Simulation summary

Ca2TiPbO6 (Amm2, #38); SevenNet-l3i5 (machine-learned potential) (remark: without LO-TO splitting); highest-frequency Γ mode without LO–TO splitting: 740 cm^-1
wurtzite CuCl (P63mc), +2% uniaxial strain along [1-100]; DFT-PBE (remark: without LO-TO splitting); highest-frequency Γ mode without LO–TO splitting: 244 cm^-1 [lab value: unstrained CuCl (F-43m): highest zone-centre phonon = 166 cm⁻¹ (4.2 K, inelastic neutron scattering)]
Ba2ZrTiO6 (P4mm), -3% biaxial strain in the (110) plane; PET-OMAD-S (machine-learned potential) (remark: without LO-TO splitting); highest-frequency Γ mode without LO–TO splitting: 792 cm^-1
Cs2LiFeF6 (P-3m1); SevenNet-0 (machine-learned potential) (remark: without LO-TO splitting); highest-frequency Γ mode without LO–TO splitting: 513 cm^-1
CaCuSe2 (P4/mmm, #123); DFT-PBEsol (remark: without LO-TO splitting); highest-frequency Γ mode without LO–TO splitting: 247 cm^-1
γ-CuBr (F-43m), +1% uniaxial strain along [111]; GFN1-xTB (tight binding) (remark: without LO-TO splitting); highest-frequency Γ mode without LO–TO splitting: 168 cm^-1 [lab value: unstrained CuBr (F-43m): highest zone-centre phonon = 135 cm⁻¹ (77 K, inelastic neutron scattering)]
Al2SeS (P3m1); PET-MAD-S 1.6+D3(BJ) (machine-learned potential) (remark: without LO-TO splitting); highest-frequency Γ mode without LO–TO splitting: 456 cm^-1
YSc2N3 (I4/mmm, #139); DFT-r2SCAN (remark: without LO-TO splitting); highest-frequency Γ mode without LO–TO splitting: 603 cm^-1